Computed values

We ran r2SCAN on Zr4BN (Imma) and found that its elastic shear modulus is 64 GPa and its E is 164 GPa.

We ran r2SCAN, Reuss's bound at 300 K on Ba3Al10TiO20 (C2/m) and found that its bulk modulus in the Reuss approximation at T = 300 K from the r2SCAN meta-GGA is 128.3 GPa.

We ran r2SCAN on AlSi3C3N (Pm) and found that its calculated E_gap is 3.03 eV.

When Hg2Nb2O7 (Fd-3m) is calculated with HSE06, the calculated E_gap is 2.09 eV. In the lab, it shows a band gap of 1.8 eV.

When Ag2InGaS4 (I-4) is calculated with HSE06, the calculated E_gap is 1.86 eV.

We ran r2SCAN+U on Co4InO8 (F-43m) and found that its K0 is 164 GPa.

When Cs2AgTaTe4 (Fddd) is calculated with derived from AMSET without the carriers' screening of phonons (r2SCAN's bands fitted to HSE06's, with spin-orbit coupling), and from the phonons' Boltzmann equation (r2SCAN+rVV10), the figure of merit zT at 900 K and optimal hole doping, with κl scaled from its 300 K value is 1.04.

When La4O4Se3 (Amm2) is calculated with r2SCAN, the formation enthalpy is -3.13 eV/atom.

When ZnHfN2 (P3m1) is calculated with Boltzmann equation in r2SCAN, the off-diagonal fraction κOD/κL at 300 K (BTE, r2SCAN) is 2.48 %, the highest-to-lowest directional ratio of lattice thermal conductivity κl at 300 K obtained by solving the BTE with r2SCAN force constants is 1.35, the r2SCAN BTE phonon thermal conductivity κph in the direction of poorest heat conduction at 300 K is 6.99 W/(m·K), the mean phonon Γ/ω (r2SCAN, 300 K) is 3.3 % and the mean κ_lat at T = 300 K obtained by solving the phonon Boltzmann equation with r2SCAN force constants is 8.64 W/(m·K).

We ran r2SCAN on Pr3Ni4Ge4 (Immm) and found that its e-ph-limited resistivity at 300 K, minimised over current direction is 48.34 micro-ohm cm.

We ran r2SCAN on cubic Na3SbSe4 (I-43m) and found that its high-frequency dielectric constant ε∞ (r2SCAN) is 5.45.

We ran r2SCAN with the coupling to phonons on La2Ni2Ag (Cmmm) and found that its Sommerfeld coefficient γ (r2SCAN, SOC-corrected where applicable) is 14.67 mJ/(mol K²).

When orthorhombic YVO3 is calculated with PBE0, the volume is 11.2 Å^3/atom. Experiment gives YVO3 (Pnma) a volume of 11.14 Å³/atom (diffraction).

We ran r2SCAN+U on Gd3CuO6 (P-1) (temperature: 300, grain: 20) (remark: without scattering by spins) and found that its r2SCAN+U Boltzmann-transport lattice thermal conductivity κl along the highest-κ direction at 300 K is 4.10 W/(m·K), its average κL at 300 K without isotope scattering (r2SCAN+U, phonon BTE) is 3.65 W/(m·K), its κph,a (300 K, r2SCAN+U BTE) is 4.08 W/(m·K), its b-axis lattice thermal conductivity κl at T = 300 K from Boltzmann transport theory at the r²SCAN+U level is 3.69 W/(m·K) and its c-axis lattice thermal conductivity at 300 K from the Boltzmann transport equation with r2SCAN+U is 3.25 W/(m·K).

When the (211) surface of BeSnP2 (I-42d) is calculated with r2SCAN (remark: may be polar), the surface energy γ is 1.07 J/m2.

We ran r2SCAN on Cu3Sn (Cmcm) and found that its volume is 14.0 Å^3/atom. In experiments on it, the volume is 14.29 Å³/atom (293 K, diffraction).